Formula  Symmetry  System  Method  Remark  Result  experimental value
NbMnTe4  P2/m  on the lattice of IrMnTe4  DFT (LDA)  -  DOS near E$_{F}$ (about ±0.2 eV) 0.829 states/eV per atom; spin polarisation of the electronic states near the Fermi level -13.08 %; largest atomic spin magnetic moment 3.158 Bohr magnetons  -
β-Lu$_{2}$Si$_{2}$O$_{7}$  -  biaxially strained by -3% in the (100) plane  DFT-HSE06  -  calculated bandgap energy 6.4 eV  unstrained Lu2Si2O7 (C2/m): optical gap = 7.15 eV (10 K, exciton peak in synchrotron VUV luminescence excitation)
Ga2InAsSb2  Imm2  -  DFT-HSE06  -  calculated bandgap energy 0.3 eV  -
Nb$_{2}$CuSi$_{2}$  #71  -  DFT-HSE06  -  bulk elastic modulus 198 GPa  -
PbCdSn2Se4  Pmmm  -  optB88-vdW  -  mean atomic volume 27 Å^3/atom  -
IrPdCuGa  #216  -  rev-vdW-DF2  without LO-TO splitting  ω$_{max}$(Γ) 207 cm-1  -
zinc-blende BeO  -  pressure: 4 GPa  r²SCAN+D3(BJ)  -  mean atomic volume 7 Å^3/atom  BeO (P63mc) at ambient pressure: volume = 6.90 Å³/atom (diffraction)
Y$_{3}$Zn$_{2}$CdIn$_{6}$  #12  -  DFT-r2SCAN  without LO-TO splitting  ω$_{max}$(Γ) 189 cm-1  -
MgO$_{2}$  #205  -  evGW0@PBEsol  -  calculated bandgap energy 8.0 eV  MgO2 (Pa-3): optical gap = 4.41 eV (nanostructure, UV-Vis absorption)
CeCuOSe  P4/nmm  -  MACE-MPA-0 (machine-learned potential)  -  softest optical mode frequency at q = 0 (negative if unstable) 57.18 cm-1  -
InNbO$_{4}$  #63  -  PET-OMat-S+D3(BJ) (machine-learned potential)  -  mean phonon thermal conductivity κ$_{ph}$ at a temperature of 300 K 9.312 W/m·K; mean phonon thermal conductivity κ$_{ph}$ at 300 K, excluding phonon-isotope scattering 9.320 W/m·K  -
MgCd$_{2}$ZnO$_{4}$  #74  -  DFT-PBEsol  -  hole eff. mass (directional harmonic avg.) 0.751 m₀; VRH shear modulus G 59.70 GPa; isotropic Young's modulus in the Voigt–Reuss–Hill (VRH) scheme 158.8 GPa; Poisson's ratio ν$_{H}$ in the Hill approximation 0.330; polycrystalline P-wave velocity 5.795 km/s  -